First-principles data

monoclinic Cr8InCd3AsSe3S12 [Pm, no. 6], (1 1 0) facet by r²SCAN (remark: may be polar) => surface formation energy 0.73 J/m²
Os2Sb [P21/m], no spin by r²SCAN => density 12.97 g cm⁻³, cohesive energy Ec 5.97 eV/atom, DOS at EF 0.784 per eV per atom
rhombohedral CrFeO3 [R-3, no. 148] by r2SCAN+U => K0 222 GPa
triclinic ScNi2ErO5 [P-1, no. 2] by r2SCAN+U => density 7.12 g cm⁻³, energy relative to competing phases 35 meV atom⁻¹
triclinic HfSiF8 [P-1, no. 2] by r2SCAN+rVV10 => average volume per atom 13.8 Å3/atom
BaBiSbSe2 [P21/m] by r²SCAN => heat of formation -1.07 eV/atom
monoclinic Ga5C4 [P2/m, no. 10] by r²SCAN => calculated Eg 0.00 eV
kieserite-type FeSO4·H2O by r2SCAN+U => heat of formation -1.48 eV/atom; vs experiment: formation enthalpy = -1243 kJ/mol for FeH2SO5 (298.15 K, compiled experimental value)
monoclinic Au6AgBa2 [Pm, no. 6] by r²SCAN => average volume per atom 25.2 Å3/atom
Ni2Al2O5 [Pmma] by r2SCAN+U+rVV10 => calculated Eg 3.39 eV
PtSi2O6 [P-1] by r2SCAN+rVV10 => heat of formation -2.21 eV/atom
rhombohedral Fe3BaAsO7 [R-3m, no. 166] by r2SCAN+U => E(trial's own order) − E(lowest order found, collinear or not) 20.0 meV per magnetic atom, noncollinear stabilization energy with the crystal structure held fixed 24.5 meV per magnetic atom, spin-spin angle θij of the nearest noncollinear pair 120 degrees, energy gain of noncollinear order over the lowest collinear state 20.0 meV per magnetic atom, noncoplanar energy gain ΔE vs. the lowest collinear or coplanar spin arrangement 0.0 meV per magnetic atom, energy of the FM state above the lowest magnetic order (collinear or noncollinear) 221 meV per magnetic atom